Computed values

AgAlTe2 (space group I-42d); optB88-vdW; E_f: -0.36 eV atom⁻¹
La₃LuSe₆ (space group Pnnm, #58); r²SCAN; V/N: 27.5 Å^3/atom [observed: volume 26.68 Å³/atom (193 K, diffraction)]